DFT results

formula & symmetry & lab value & method & remark & V/N [Å³/atom] \\
\hline
K8SbP5 & Amm2 & - & PET-MAD-S 1.6 (machine-learned potential) & - & 31.4 \\
ZnGeN$_2$ & R3m, No. 160 & ZnGeN2 (Pna21): volume 11.40 Å³/atom (diffraction) & PBE & - & 12.0 \\
AlNbO$_4$ & Cmc2$_1$, No. 36 & - & PBEsol & - & 11.9 \\
beta-FeB & Pnma & volume 8.23 Å³/atom (300 K, diffraction) & CHGNet 0.3.0 (machine-learned potential) & - & 8.0 \\
alpha-MoSi2 & I4/mmm & volume 13.42 Å³/atom (diffraction) & PBEsol & - & 13.3 \\
Mg$_2$ZnCdW$_4$O$_{16}$ & C2, No. 5 & - & MACE-MPA-0 (machine-learned potential) & - & 12.0 \\
Sb$_2$Se$_2$Te & R3m, No. 160 & volume 28.79 Å³/atom (diffraction) & rev-vdW-DF2 & - & 28.8 \\
ordered Ge$_{0.5}$Si$_{0.5}$O$_2$ & C2, No. 5 & - & MACE-MPA-0 (machine-learned potential) & - & 16.5 \\
ordered SnSe$_{0.5}$S$_{0.5}$ & C2/m, No. 12 & - & PBEsol & - & 24.9 \\
ordered Ga$_{0.5}$Al$_{0.5}$Bi & P3m1, No. 156 & - & PBEsol & - & 31.8 \\
SnSiO4 & I41md & - & rigid-ion Morse (force field) & - & 10.2 \\
PtTe$_2$ & C2/m, No. 12 & PtTe2 (P-3m1): volume 24.43 Å³/atom (diffraction) & PBE+D3(BJ) & - & 24.1 \\
Ga$_2$AsCl & Pmn2$_1$, No. 31 & - & PET-OMAD-S (machine-learned potential) & - & 21.0 \\
KAgCu6O4 & R-3m & - & MACE-MPA-0 (machine-learned potential) & doubtful: it relaxed to a cell whose proportions differ from the given one's by over 8% & 16.0 \\
Sc2Ga3AlN6 & Cm & - & MACE-MPA-0 (machine-learned potential) & - & 12.5 \\
phenacite-type Ge$_3$N$_4$ & - & - & PET-OMat-S+D3(BJ) (machine-learned potential) & - & 12.5 \\
SnPbSi$_3$Ge$_5$ & P1, No. 1 & - & PET-MAD-S 1.6 (machine-learned potential) & - & 24.5 \\
LaRhSi3 & I4mm & - & PBEsol & - & 17.6 \\
w-BN & - & BN (F-43m): volume 5.91 Å³/atom (diffraction) & LDA & - & 5.8 \\
Ge3C & P3m1 & - & PET-OMat-S (machine-learned potential) & - & 17.6 \\
BaTe$_2$S & P-42$_1$m, No. 113 & - & PBEsol & - & 31.4 \\
InAl$_2$As$_2$P & P3m1, No. 156 & - & PBEsol & - & 23.7 \\
Zr$_2$Sn$_3$S$_5$Se$_5$ & P3m1, No. 156 & - & PBE+D3(BJ) & - & 23.6 \\
Sb$_2$S$_3$ & R-3m, No. 166 & Sb2S3 (Pnma): volume 24.25 Å³/atom (173 K, diffraction) & PET-OMAD-S+D3(BJ) (machine-learned potential) & - & 22.3 \\
ordered Na$_{0.5}$Li$_{2.5}$Sb & P3m1, No. 156 & - & MACE-MPA-0+D3(BJ) (machine-learned potential) & - & 19.8 \\
SnGeSi$_2$O$_8$ & P1, No. 1 & - & PBE & - & 18.4 \\
Mg3Cu3Ag2 & C222 & - & LDA & - & 14.7 \\
SrSi$_2$ & P4$_1$32, No. 213 & volume 23.04 Å³/atom (diffraction) & r²SCAN+D3(BJ) & - & 22.9 \\
Cd$_2$ZnTe$_3$ & I-4m2, No. 119 & - & bond-order (force field) & - & 31.7 \\
CaAlGa$_3$O$_7$ & P1, No. 1 & - & MACE-MPA-0+D3(BJ) (machine-learned potential) & - & 13.4 \\
theta-TaN & P-6m2, No. 187 & volume 10.78 Å³/atom (diffraction) & LAK & - & 11.1 \\
Li$_2$BiNbO$_6$ & R3, No. 146 & - & revPBE & - & 11.9 \\